How well do first-principles methods describe C4H8N2O4 (Pbca)?

### Volume
| source | value | notes |
|---|---|---|
| r2SCAN+rVV10 | 7.99 Å³/atom | calculated |
| lab | 8.38 Å³/atom | 120 K, diffraction |